LaNiSi (space group I4_1md), (110) surface, 4.4 Å film
functional: PET-OMat-S (machine-learned potential)
E_surf: 1.06 J m-2

B2 CuPd (space group Pm-3m), Li substituting for Cu, 1 in 16
functional: DFT (PBEsol)
remark: doubtful
average DOS within approximately ±0.4 eV of the Fermi level: 0.640 states/eV per atom

ScNbS2Se2 (space group P3m1), As_{Se} (next to 3 Nb), 1 in 8
functional: DFT (PBE)
average DOS within approximately ±0.4 eV of the Fermi level: 0.578 states/eV per atom

ordered Si2.5Ge0.5N4 (space group Pm), Ge_{i}×, 28-atom cell, from the pure elements
functional: AM05
remark: doubtful: it includes the strain energy of another functional's geometry
energy of formation: 5.16 eV

Si2CGe (space group P-4m2), neutral Si-on-C antisite, 32-atom cell
functional: DFT (PBEsol)
mean radial displacement of the defect's first coordination shell (positive outward): 0.343 angstrom
maximum change in position of a host atom: 0.344 angstrom

ordered Pb3C2Sn0.5Ge0.5 (space group C2)
functional: PET-OMat-S (machine-learned potential)
polycrystalline shear wave velocity: 1.784 km s⁻¹
Debye temperature Θ_D from the average sound velocity: 204.4 K

tungsten ditelluride, Sb_{W} in a sheet, 1 in 12
functional: DFT-LDA
WF: 4.68 eV

BaPbTi2O6 (space group I4mm)
functional: MACE-MPA-0 (machine-learned potential)
mixing enthalpy with respect to P4mm BaTiO3 and P4mm PbTiO3: 1.185 meV atom⁻¹

MgAg (space group R-3m), v_{Mg}×, 32-atom cell, Ag-rich
functional: SevenNet-l3i5 (machine-learned potential)
energy of formation: 0.60 eV

Ba2NbRuO6 (space group Fm-3m), Y substituting for Ba, 1 in 8
functional: DFT (PBE)
remark: doubtful
average DOS within approximately ±0.4 eV of the Fermi level: 0.275 states/eV per atom
spin polarization ratio near the Fermi energy: -56.20 %

2H-silicon carbide
functional: HSE06@PBE
theoretical E_g (direct): 5.028 eV
experiment: SiC (cubic, F-43m): smallest direct gap 6.0 eV (300 K)

hexagonal diiron phosphide
functional: DFT (PBEsol)
maximum spin magnetic moment on a single atom: 2.063 Bohr magnetons
experiment: ordered moment 2.2 μB (for Fe, the largest, at the site with five P neighbours, by neutron diffraction)